Simulation summary

ScPd₆In₅ (#65)
functional: r²SCAN
modulus of elasticity in shear: 37.4 GPa
Young's modulus E: 103 GPa
transverse contraction ratio: 0.37
theoretical density: 9.98 g/cc
bulk modulus B: 133 GPa
universal anisotropy factor AU: 2.1

matlockite-type barium chloride fluoride
functional: r²SCAN
modulus of elasticity in shear: 20.8 GPa
Young's modulus E: 54.3 GPa
transverse contraction ratio: 0.31
theoretical density: 4.53 g/cc
bulk modulus B: 46.7 GPa
universal anisotropy factor AU: 0.21
measured: density 4.51 g/cm³ (tetragonal, 291 K), bulk modulus 45 GPa (powder, high-pressure X-ray diffraction)

Nb₄GaSiC₂ (#187)
functional: r²SCAN
modulus of elasticity in shear: 104 GPa
Young's modulus E: 266 GPa
transverse contraction ratio: 0.28
theoretical density: 7.22 g/cc
bulk modulus B: 199 GPa
universal anisotropy factor AU: 1.0

HfTaNb (#107)
functional: r²SCAN
modulus of elasticity in shear: 47.5 GPa
Young's modulus E: 128 GPa
transverse contraction ratio: 0.35
theoretical density: 12.9 g/cc
bulk modulus B: 145 GPa
universal anisotropy factor AU: 0.20

SnAs₃ (#166)
functional: r²SCAN
modulus of elasticity in shear: 24.6 GPa
Young's modulus E: 62.2 GPa
transverse contraction ratio: 0.26
theoretical density: 5.84 g/cc
bulk modulus B: 39.7 GPa
universal anisotropy factor AU: 1.6

Eu(BH4)2 (Pbcn)
functional: r²SCAN
modulus of elasticity in shear: 10.3 GPa
Young's modulus E: 26.8 GPa
transverse contraction ratio: 0.30
theoretical density: 2.87 g/cc
bulk modulus B: 22.0 GPa
universal anisotropy factor AU: 0.37

C₁₄H₁₅NO₃ (#4)
functional: r2SCAN+rVV10
modulus of elasticity in shear: 4.4 GPa
Young's modulus E: 11.7 GPa
transverse contraction ratio: 0.33
theoretical density: 1.36 g/cc
bulk modulus B: 11.2 GPa
universal anisotropy factor AU: 0.87

Ni2IrSb6 (P-31m)
functional: r²SCAN
modulus of elasticity in shear: 70.2 GPa
Young's modulus E: 173 GPa
transverse contraction ratio: 0.23
theoretical density: 8.90 g/cc
bulk modulus B: 106 GPa
universal anisotropy factor AU: 0.42

Ba2ScGaS5 (Cmc21)
functional: r2SCAN+rVV10
modulus of elasticity in shear: 26.2 GPa
Young's modulus E: 66.8 GPa
transverse contraction ratio: 0.28
theoretical density: 4.08 g/cc
bulk modulus B: 49.0 GPa
universal anisotropy factor AU: 0.82

Y3Sb5O12 (I-43m)
functional: r²SCAN
modulus of elasticity in shear: 47.2 GPa
Young's modulus E: 116 GPa
transverse contraction ratio: 0.23
theoretical density: 5.65 g/cc
bulk modulus B: 71.8 GPa
universal anisotropy factor AU: 0.11

C₇H₃NO₄Zn (#33)
functional: r2SCAN+rVV10
modulus of elasticity in shear: 11.6 GPa
Young's modulus E: 30.8 GPa
transverse contraction ratio: 0.32
theoretical density: 2.22 g/cc
bulk modulus B: 23.2 GPa
universal anisotropy factor AU: 4.2

BaCrSbO6 (P312)
functional: r2SCAN+U
modulus of elasticity in shear: 37.9 GPa
Young's modulus E: 101 GPa
transverse contraction ratio: 0.33
theoretical density: 5.11 g/cc
bulk modulus B: 85.1 GPa
universal anisotropy factor AU: 2.1

La3PdSi3 (C2/m)
functional: r²SCAN
modulus of elasticity in shear: 39.4 GPa
Young's modulus E: 100 GPa
transverse contraction ratio: 0.28
theoretical density: 5.89 g/cc
bulk modulus B: 73.7 GPa
universal anisotropy factor AU: 0.19

Ti4V (P-1)
functional: r²SCAN
modulus of elasticity in shear: 32.7 GPa
Young's modulus E: 89.3 GPa
transverse contraction ratio: 0.37
theoretical density: 4.80 g/cc
bulk modulus B: 111 GPa
universal anisotropy factor AU: 1.9

LaZnPO (P4/nmm)
functional: r²SCAN
modulus of elasticity in shear: 44.6 GPa
Young's modulus E: 113 GPa
transverse contraction ratio: 0.27
theoretical density: 5.75 g/cc
bulk modulus B: 78.3 GPa
universal anisotropy factor AU: 0.43

Sc2MnCo3 (P63/mmc)
functional: r²SCAN
modulus of elasticity in shear: 41.1 GPa
Young's modulus E: 111 GPa
transverse contraction ratio: 0.35
theoretical density: 6.19 g/cc
bulk modulus B: 120 GPa
universal anisotropy factor AU: 1.1

barium manganese carbonate (BaMn(CO₃)₂) (#148)
functional: r2SCAN+U
modulus of elasticity in shear: 25.8 GPa
Young's modulus E: 69.2 GPa
transverse contraction ratio: 0.34
theoretical density: 4.00 g/cc
bulk modulus B: 65.4 GPa
universal anisotropy factor AU: 3.0

HoTc2 (P63/mmc)
functional: r²SCAN
modulus of elasticity in shear: 8.5 GPa
Young's modulus E: 25.0 GPa
transverse contraction ratio: 0.48
theoretical density: 11.1 g/cc
bulk modulus B: 180 GPa
universal anisotropy factor AU: 9.9

Lu2O2(O2) (C2/m)
functional: r²SCAN
modulus of elasticity in shear: 77.9 GPa
Young's modulus E: 203 GPa
transverse contraction ratio: 0.31
theoretical density: 9.47 g/cc
bulk modulus B: 173 GPa
universal anisotropy factor AU: 0.60

SrY2Ni9 (R-3m)
functional: r²SCAN
modulus of elasticity in shear: 52.3 GPa
Young's modulus E: 138 GPa
transverse contraction ratio: 0.32
theoretical density: 7.57 g/cc
bulk modulus B: 129 GPa
universal anisotropy factor AU: 0.37

Mg₁₄ZnMnO₁₆ (#47)
functional: r2SCAN+U
modulus of elasticity in shear: 124 GPa
Young's modulus E: 298 GPa
transverse contraction ratio: 0.20
theoretical density: 3.93 g/cc
bulk modulus B: 168 GPa
universal anisotropy factor AU: 0.18

Hf₃NbSn₂C₂ (#156)
functional: r²SCAN
modulus of elasticity in shear: 88.4 GPa
Young's modulus E: 223 GPa
transverse contraction ratio: 0.26
theoretical density: 10.9 g/cc
bulk modulus B: 155 GPa
universal anisotropy factor AU: 0.14

C15H12Br2O (Cc)
functional: r2SCAN+rVV10
modulus of elasticity in shear: 4.0 GPa
Young's modulus E: 10.7 GPa
transverse contraction ratio: 0.34
theoretical density: 1.83 g/cc
bulk modulus B: 11.2 GPa
universal anisotropy factor AU: 1.9

C₁₄H₁₀Li₂O₆ (#14)
functional: r2SCAN+rVV10
modulus of elasticity in shear: 8.4 GPa
Young's modulus E: 22.6 GPa
transverse contraction ratio: 0.34
theoretical density: 1.61 g/cc
bulk modulus B: 20.8 GPa
universal anisotropy factor AU: 6.6

Y₂Pd₆Sn (#164)
functional: r²SCAN
modulus of elasticity in shear: 20.7 GPa
Young's modulus E: 59.0 GPa
transverse contraction ratio: 0.42
theoretical density: 9.20 g/cc
bulk modulus B: 126 GPa
universal anisotropy factor AU: 6.3

La₄GePS₂ (#10)
functional: r2SCAN+rVV10
modulus of elasticity in shear: 44.2 GPa
Young's modulus E: 111 GPa
transverse contraction ratio: 0.25
theoretical density: 5.49 g/cc
bulk modulus B: 74.8 GPa
universal anisotropy factor AU: 1.0

AcRhTeO₆ (#149)
functional: r²SCAN
modulus of elasticity in shear: 50.0 GPa
Young's modulus E: 134 GPa
transverse contraction ratio: 0.34
theoretical density: 7.11 g/cc
bulk modulus B: 139 GPa
universal anisotropy factor AU: 0.91

TiZn₂ (#227)
functional: r²SCAN
modulus of elasticity in shear: 79.0 GPa
Young's modulus E: 194 GPa
transverse contraction ratio: 0.23
theoretical density: 6.69 g/cc
bulk modulus B: 119 GPa
universal anisotropy factor AU: 0.01

Ti₆IrZn₅ (#65)
functional: r²SCAN
modulus of elasticity in shear: 50.4 GPa
Young's modulus E: 135 GPa
transverse contraction ratio: 0.34
theoretical density: 7.38 g/cc
bulk modulus B: 141 GPa
universal anisotropy factor AU: 5.2

Sc₃InN₂ (#194)
functional: r²SCAN
modulus of elasticity in shear: 92.8 GPa
Young's modulus E: 225 GPa
transverse contraction ratio: 0.21
theoretical density: 5.08 g/cc
bulk modulus B: 130 GPa
universal anisotropy factor AU: 0.07

cubic perovskite AgNiF3 (Pm-3m)
functional: r2SCAN+U
modulus of elasticity in shear: 36.8 GPa
Young's modulus E: 98.6 GPa
transverse contraction ratio: 0.34
theoretical density: 6.03 g/cc
bulk modulus B: 103 GPa
universal anisotropy factor AU: 1.2

YVO4 (P4/nbm)
functional: r²SCAN
modulus of elasticity in shear: 63.6 GPa
Young's modulus E: 168 GPa
transverse contraction ratio: 0.32
theoretical density: 4.83 g/cc
bulk modulus B: 151 GPa
universal anisotropy factor AU: 0.09
measured: YVO4 (I41/amd): Young's modulus 133 GPa, Poisson's ratio 0.33 (single crystal, Nd-doped), density 4.22 g/cm³ (298 K), bulk modulus 138 GPa